First-principles data

When orthorhombic Ca₂Pd₂Bi (Fdd2) is calculated with r2SCAN meta-GGA, the calculated E_g is 0.00 eV.

When trigonal SrSnTeO₆ (P312) is calculated with MPB, on r2SCAN with the gap of HSE06, the minimum waveguide pitch (two guides, λ = 532 nm) is 1288 nm.

In experiments on La2O3 (Ia-3), the static permittivity is 17 (film, electrical measurement). We ran HSE06 hybrid DFT on cubic La2O3 (Ia-3) and found that its total (electronic + ionic) dielectric constant is 17.0.

We ran derived from AMSET without the carriers' screening of phonons (r2SCAN's bands fitted to HSE06's, with spin-orbit coupling), and from the phonons' Boltzmann equation (r2SCAN) on inverse spinel magnesium indium oxide (P4₁22) (temperature: 300) and found that its n-type zT_max at 900 K with κ_lat extrapolated from 300 K is 0.0498.

We ran PBEsol, with the gap widened to HSE06's on ilmenite-type calcium stannate and found that its ion-clamped dielectric constant (E_g increased to the HSE06 value) is 3.5 and its static relative permittivity ε_r with the bandgap opened to match HSE06 is 11.0.

When monoclinic Ba₂Mo₃O₁₀ (C2/m) is calculated with r2SCAN+U, the calculated smallest direct band-gap energy E_g,dir is 1.19 eV.

When delafossite LuAgO2 (R-3m) is calculated with HSE06 hybrid DFT, the calculated smallest direct band-gap energy E_g,dir is 4.37 eV, the calculated fundamental gap including spin–orbit effects is 3.48 eV, the volumetric mass density is 8.26 g/cm3 and the decomposition energy ΔE_d (compound minus competing phases) is -14 meV atom⁻¹.

We ran HSE06 hybrid DFT on rhombohedral PbSb₂Te₄ (R3̄m) and found that its calculated smallest direct band-gap energy E_g,dir is 0.61 eV.